First-principles data

HSE06 gives Cd₃ZnS₂Te₂ [R3m, no. 160] a lattice constant a of 4.323 Å, a lattice constant c of 42.46 Å, a density of 5.232 g/cm³ and a mean distance to the nearest neighbour of 2.549 Å.

PBEsol predicts that intermetallic CuAl [Pmmn, no. 59] has a density of states within about 0.4 eV of the Fermi level of 0.264 states/eV per atom, a shear modulus (Hill average) of 50.47 GPa, a Young's modulus (Hill average) of 133.0 GPa, a highest zone-centre vibration of the computed cell of 342.9 cm⁻¹, a Poisson's ratio (Hill average) of 0.317 and a longitudinal speed of sound in a polycrystal of 5.759 km/s. In experiments on CuAl (body-centred orthorhombic), the Young's modulus is 138 GPa.

WC predicts that intermetallic PdAuIn₂ [P4/mmm, no. 123] (at 10 gigapascals) has a density of states within about 0.2 eV of the Fermi level of 0.243 states/eV per atom and a mean Fermi velocity of 11.23 10⁵ m/s.

PBEsol predicts that intermetallic Ti₄TaAg₃Al₂ [P4mm, no. 99] has a volume of 16.2 Å³/atom.

PBEsol gives calcium magnesium sulfide (CaMg₂S₃) [P3̄m1, no. 164] a volume of 19.0 Å³/atom.

r2SCAN+D3(BJ) predicts that gittinsite (CaZrSi₂O₇) has a volume of 12.3 Å³/atom. As measured, it has a volume of 12.38 Å³/atom (diffraction).

PET-OMAD-S (machine-learned potential) predicts that In₂Ga₄AsP₃BiSb [C2, no. 5] has a transverse speed of sound in a polycrystal of 2.149 km/s and an elastic Debye temperature of 244.0 K.

BEEF-vdW gives intermetallic ZrIrCoAl [F4̄3m, no. 216] (remark: without LO-TO splitting) a top optical phonon of 275 cm-1.

optPBE-vdW predicts that intermetallic Pt₂AuCu₃ [P4/mmm, no. 123] has an elastic constant C11 of 161.7 GPa, an elastic constant C12 of 165.1 GPa, an elastic constant C13 of 154.3 GPa, an elastic constant C33 of 191.4 GPa and an elastic constant C44 of 87.99 GPa.

BEEF-vdW gives nickel oxide [P3m1, no. 156] a calculated band gap of 0.00 eV. In the lab, NiO (phase not stated) shows a band gap of 3.6 eV (approximate, p-type).

MACE-MPA-0 (machine-learned potential) gives SrBaO4 [C2/m] a bulk modulus of 81 GPa.

PBEsol gives intermetallic BaNiGa₂ [R3̄m, no. 166] (keeping the BaIrGa₂ lattice) a density of states within about 0.2 eV of the Fermi level of 0.792 states/eV per atom, a mean Fermi velocity of 4.115 10⁵ m/s, a Drude plasma energy (mean over directions) of 4.472 eV, a Drude plasma energy (in the basal plane) of 5.089 eV, a Drude plasma energy (along c) of 2.867 eV and a resistivity times mean free path, ρλ (mean over directions) of 12.72 10⁻¹⁶ Ω m².